titanium tantalum silicide (TiTaSi4) (P2_1/m), under biaxial strain of +1% in the (001) plane / LDA / density of states within about 0.4 eV of the Fermi level: 0.407 states/eV per atom / energy relative to the unstrained cell: 2.490 meV/atom / mean in-plane stress, positive in tension: 2.877 GPa
magnesium zinc oxide (MgZnO2) (P3m1), under biaxial strain of +1% in the (0001) plane / LDA / electron effective mass: 0.24 m_e
intermetallic Zr4CrGa3 (I4/mcm) / PBE / volume: 19 Å³/atom
tungsten molybdenum tin sulfide (W2MoSnS8) (P-6m2) / GFN1-xTB (tight binding) (remark: doubtful: it relaxed to a cell whose proportions differ from the given one's by over 8%) / elastic constant C33: 98.37 GPa / elastic constant C44: 4.75 GPa
intermetallic InGaBi2 (R3m), under biaxial strain of -0.8% in the (0001) plane / PET-MAD-S 1.6 (machine-learned potential) / volume: 35 Å³/atom
niobium tungsten sulfide (NbWS4), sheet, in-plane strain: +3%, biaxial / r2SCAN / density of states within about 0.2 eV of the Fermi level: 0.354 states/eV per atom / energy relative to the unstrained cell: 27.72 meV/atom / mean in-plane stress, positive in tension: 4.546 N/m
hexagonal BaVSe3, +3% (0001) biaxial strain, out-of-plane dimension fixed / PBE / density of states within about 0.2 eV of the Fermi level: 0.776 states/eV per atom / spin polarisation near the Fermi level: 75.44 % / largest spin moment on one atom: 1.091 μB / energy relative to the unstrained cell: 11.58 meV/atom / mean in-plane stress, positive in tension: 2.356 GPa
cubic Cs3AlF6 (Fm-3m), +1% uniaxial strain along [110] / PBEsol (remark: without LO-TO splitting) / highest zone-center phonon: 548 cm-1
ilmenite NaSbO3 (R-3), under biaxial strain of +0.5% in the (0001) plane / PBEsol / lowest optical phonon at the zone centre (negative if imaginary): 150.3 cm⁻¹ / mean electronic relative permittivity: 3.328 / long-wavelength refractive index (mean over directions): 1.824 / birefringence (extraordinary less ordinary index): -0.233 [experiment: unstrained NaSbO3 (R-3): refractive index = 1.75 (powder, commercial grade, about 95% pure), size of the birefringence = 0.21 (at 589 nm, optically negative, rotary compensator)]
intermetallic Ru2Ir (Immm) / PBE / theoretical band gap: 0.0 eV
neodymium vanadium oxide (NdVO3) (Pm-3m), at 1.5 gigapascals / PBEsol / lattice constant a: 3.795 Å / density: 7.389 g/cm³ / mean distance to the nearest neighbour: 2.055 Å / shortest distance from Nd to its first shell of neighbours: 2.683 Å / longest distance from Nd to its first shell of neighbours: 2.683 Å / change in volume: -0.696 % [experiment: NdVO3 (Pm-3m) at ambient pressure: a = 3.89 Å (diffraction); NdVO3 (perovskite, Pnma) at ambient pressure: density = 6.868 g/cm³ (from unit-cell volume)]
zirconium vanadium nitride (ZrV4N5) (Immm) / PBEsol / formation energy: -1.3 eV/atom
magnesium zinc sulfide (MgZn4S5) (R3m) / LDA / lattice constant a: 3.786 Å / lattice constant c: 46.57 Å / density: 3.844 g/cm³ / mean distance to the nearest neighbour: 2.305 Å / shortest distance from Mg to its first shell of neighbours: 2.369 Å / longest distance from Mg to its first shell of neighbours: 2.428 Å
iridium palladium silicide (IrPdSi2) (Pmm2) / PBE / density of states within about 0.4 eV of the Fermi level: 0.308 states/eV per atom
TaVC2 (R-3m) / PET-OMat-S (machine-learned potential) / volume: 10 Å³/atom
barium calcium titanium oxide (BaCaTi2O6) (R3m) / rigid-ion Morse (force field) (remark: doubtful; without LO-TO splitting) / highest zone-center phonon: 848 cm-1
KSrTiBiO6 (F-43m) / PBE / theoretical smallest direct gap: 0.641 eV
Mo2SSe2Te (Pm) / rev-vdW-DF2 / volume: 21 Å³/atom
KYSn2O6 (I-42m) / PBEsol / volume: 13 Å³/atom
gallium aluminum arsenide (Ga2Al3As5) (I-4m2), at 6 gigapascals / PBE / volume: 22 Å³/atom
copper nickel selenide (Cu2NiSe3) (P-6m2) / PBE / density: 5.871 g/cm³ / mean distance to the nearest neighbour: 2.364 Å / lattice constant a: 3.987 Å / lattice constant c: 17.37 Å / mean distance from the Ni site to its 4 nearest neighbours: 2.389 Å
LiFeAs (P4/nmm) / LAK / magnetic moment: 0.8 μB/atom
tungsten rhenium sulfide (WReS4) (P-6m2) / LDA / density of states within about 0.2 eV of the Fermi level: 0.541 states/eV per atom
Sn2WSiO8 (R3m) / r2SCAN / formation energy: -1.9 eV/atom